At the r2SCAN+rVV10 level, KNbB2O6 in Cc shows a density of 3.23 g/cm³, an energy above competing phases of 27 meV/atom and a cohesive energy of 6.46 eV/atom. According to DFT (r2SCAN), 3R-Nb2CS2 has a magnetic moment of 0.00 μB/atom. According to DFT (r2SCAN), KIO3 in P1 has a formation energy of -0.99 eV/atom. In experiments on KIO3 (monoclinic), the formation enthalpy is -500 kJ/mol. According to DFT (r2SCAN), LaRu2Ge2 in I4/mmm has a plasma energy in r2SCAN of 3.98 eV, a resistivity at 300 K of a square wire 8 nm wide in r2SCAN of 21.4 μΩ cm, a phonon-limited resistivity at 77 K by Ziman's formula in r2SCAN of 3.28 μΩ cm, a rise of the phonon-limited resistivity with temperature at 300 K in r2SCAN of 0.36 % per K, a Drude lifetime of the electrons at 300 K in r2SCAN of 15.9 fs and a ratio of the highest to the lowest resistivity by direction of 2.73. According to DFT (r2SCAN), NdTaO4 in P21 has a density of 8.07 g/cm³ and an energy above competing phases of 24 meV/atom. At the DFT (r2SCAN) level, NaClO2 in C2/c shows an electronic permittivity of 2.61. According to r2SCAN+rVV10, SrIn2Se2 in R-3m has a calculated least direct gap of 1.01 eV. According to r2SCAN+rVV10, Ba4Sb3 in I-43d has a magnetic moment of 0.00 μB/atom. At the vdW-DF3-opt2 level, RbRhP in P4/nmm shows a volume of 27.9 Å³/atom. According to DFT (r2SCAN), LiBiSb2 in P-3m1 has a density of 7.11 g/cm³, an energy above competing phases of 137 meV/atom, a cohesive energy of 2.36 eV/atom and a states at Fermi level of 0.43 per eV per atom. At the hybrid DFT (HSE06) level, PbHg2Br3Cl3 in R3 shows a calculated band gap of 3.22 eV. At the a learned potential, harmonic, on a structure that the potential relaxed and DFT didn't level, KNbO3 in C2/m shows a lowest optical phonon at Γ (negative if imaginary) by a learned potential of 35 cm⁻¹, a highest phonon at Γ without the LO shift by a learned potential of 870 cm⁻¹, a lowest phonon among the waves that double the cell (negative if imaginary) by a learned potential of -29 cm⁻¹, a most imaginary phonon (negative, or 0 if there is none) by a learned potential of -29 cm⁻¹ and a top of the phonon spectrum by a learned potential of 916 cm⁻¹. In experiments on KNbO3 (orthorhombic perovskite, Amm2), the highest zone-centre phonon is 600 cm⁻¹ (ceramic, 300 K, Raman). At the DFT (r2SCAN) level, WGe2 in I4/mmm shows a volume of 15.1 Å³/atom. At the DFT (PBEsol) level, CaAl2Ge2 in P-3m1 shows a resistivity at 300 K of 53.6 μΩ cm. According to hybrid DFT (HSE06), Be2GeO4 in P-1 has a formation energy of -2.35 eV/atom. According to r2SCAN+rVV10, BaCu4As2 in R-3m has a volume of 17.6 Å³/atom. As measured, it has a volume of 18.09 Å³/atom (diffraction). At the r2SCAN, for the best-conducting or the mean polarisation level, Sr2Cu3O5 in Cmmm shows a photon energy at which transitions between bands give an ε2 of 1 for the best-conducting or the mean polarisation of 1.92 eV and an energy of the lowest plasmon for the best-conducting or the mean polarisation of 2.92 eV. According to PBEsol, for the best-conducting or the mean polarisation, ZrSiSe in P4/nmm (wavelength: 633, thickness: 10) has an energy of the lowest plasmon for the best-conducting or the mean polarisation of 19.32 eV. At the DFT (r2SCAN) level, Li2Pt2H3 in Cmmm shows a formation energy of -0.46 eV/atom. At the HSE06+D3 level, BiAsO3 in P21/c shows a static dielectric constant of 47.9. At the r2SCAN+rVV10 level, RbLiHfSe3 in Cmcm shows a mean mass of the heavier carrier of 0.54 mₑ. At the r2SCAN+rVV10 level, HfSb in P63/mmc shows a volume of 24.5 Å³/atom. At the Boltzmann equation in PET-MAD, on a structure that the potential relaxed and DFT didn't level, BaTh2N2F4 in I4/mmm (temperature: 300) shows a share of the lattice thermal conductivity that is tunnelling between modes at 300 K by the Boltzmann equation in a learned potential of 7 %, a share of the heat-carrying phonons' scattering that is by four-phonon collisions at 300 K by the Boltzmann equation in a learned potential of 7 % and a free path beyond which half of the heat is carried at 300 K by the Boltzmann equation in a learned potential of 8.5 nm. According to Boltzmann equation in PET-MAD, on a structure that the potential relaxed and DFT didn't, BaLuCuS3 in Cmcm (temperature: 300) has a mean lattice thermal conductivity at 300 K by the Boltzmann equation in a learned potential of 3.17 W/(m K), a lattice thermal conductivity in its best direction at 300 K by the Boltzmann equation in a learned potential of 4.67 W/(m K), a lattice thermal conductivity in its worst direction at 300 K by the Boltzmann equation in a learned potential of 2.12 W/(m K), a ratio of the best direction's lattice thermal conductivity to the worst's at 300 K by the Boltzmann equation in a learned potential of 2.20, a mean lattice thermal conductivity with one isotope of each element at 300 K by the Boltzmann equation in a learned potential of 3.20 W/(m K) and a mean width of the phonons, as a share of their frequency, at 300 K by the Boltzmann equation in a learned potential of 1.7 %. At the DFT (r2SCAN) level, hexagonal LaCl3 shows a magnetic moment of 0.00 μB/atom. At the HSE06, intrinsic part, bands filled at 300 K level, Au8PbSi in P-42m shows a spin Hall conductivity in HSE06 of 323 ħ/e S/cm and a spin Hall conductivity in HSE06 with the spin along its own flow of 270 ħ/e S/cm. At the DFT (PBEsol) level, Sb2Se2S in P21/m shows a volume of 25.8 Å³/atom. According to DFT (r2SCAN), CsScO2 in I-42d has a volume of 20.7 Å³/atom. According to DFT (r2SCAN), ordered CaAgSb0.5As0.5 in P3m1 has a formation energy of -0.81 eV/atom. According to hybrid DFT (HSE06), SrIrH7 in P21/m has a calculated band gap of 3.85 eV. According to DFT (r2SCAN), Li2ZnSi in F-43m has a volume of 13.5 Å³/atom. Experiment gives Li2ZnSi (P-3m1) a volume of 16.06 Å³/atom (diffraction). At the r2SCAN+rVV10 level, CaTe3 in I4/mmm shows a volume of 32.3 Å³/atom.